DFT results

| Formula | Space group | System | Theory | Result | measured |
|---|---|---|---|---|---|
| LiZrNiIn | F-43m | - | DFT-HSE06 | computed width of the largest electronic gap close to EF 0.827 eV; computed HOMO-LUMO gap 0.827 eV | - |
| M'-yttrium orthotantalate | - | - | evGW0@r2SCAN | computed width of the largest electronic gap close to EF 6.299 eV; computed HOMO-LUMO gap 6.299 eV | band gap 5.1 eV (powder, absorption edge and luminescence excitation) |
| LiNbO3-type zinc metagermanate | R3c, no. 161 | Ga substitutional on Zn, 1 of 8 replaced | r2SCAN+D3(BJ)-ATM | computed width of the largest electronic gap close to EF 2.186 eV; computed HOMO-LUMO gap 0.000 eV | - |
| monoclinic trilithium hexafluorovanadate | - | - | DFT-HSE06 | computed width of the largest electronic gap close to EF 3.639 eV; computed HOMO-LUMO gap 3.639 eV; highest spin moment of any atom 1.645 Bohr magnetons | - |